Hf2ZrTiO8 in I-42m, tetragonal was studied in PET-OMat-S (machine-learned potential), where its volume equals 11.2 A^3/atom.

K2LaBiTe4 in P2/m, monoclinic was studied in DFT-PBEsol, where its volume equals 36.9 A^3/atom.

Within optB88-vdW, Hg2GeSiAs4 in I-4 is found to have a volume of 25.7 A^3/atom.

Zr2Mo in Fmmm, orthorhombic was studied in HSEsol, where its volume equals 19.9 A^3/atom.

BaSn2O3 in C2/c, monoclinic was studied in DFT-PBEsol, where its volume equals 20.3 A^3/atom.

Within DFT-PBEsol, Ta2V4CN2 in C2, monoclinic is found to have a volume of 11.3 A^3/atom.

Within DFT-PBEsol, ordered Ba0.75Ca0.25 in Pmm2, orthorhombic is found to have a volume of 52.8 A^3/atom.

Within r2SCAN+D3(BJ)-ATM, Cs2Rb2BeAsP in R3m is found to have a volume of 39.1 A^3/atom.

InSb in P4/nmm, tetragonal was studied in vdW-DF3-opt1, where its volume equals 28.1 A^3/atom. Measurements on InSb (F-43m) find a volume of 33.85 Å³/atom (diffraction).

Na2ZrO3 in C2/c was studied in DFT-PBEsol, where its volume equals 14.9 A^3/atom.

LaNiGa3 in I-4m2, tetragonal was studied in DFT-PBEsol, where its volume equals 18.1 A^3/atom.

Cs2TeN2 in R-3m was studied in PET-MAD-S 1.6+D3(BJ) (machine-learned potential), where its volume equals 35.4 A^3/atom.

Within DFT (r2SCAN), TiVGe in I4/mmm, tetragonal (+0.5% uniaxial strain along [100]) is found to have a volume of 15.0 A^3/atom.

Within MS-B86bl, ZrNi4Sn in F-43m, cubic is found to have a volume of 13.5 A^3/atom.

CdZn3S3Te in P3m1 (at 0.5 GPa) was studied in hybrid DFT (HSE06), where its volume equals 23.3 A^3/atom.

Within rigid-ion Morse (force field), CaAl2O4 in P21/m, monoclinic (+1.2% uniaxial strain along [100]) is found to have a volume of 10.3 A^3/atom. Measurements on unstrained CaAl2O4 (P21/c) find a volume of 12.76 Å³/atom (diffraction).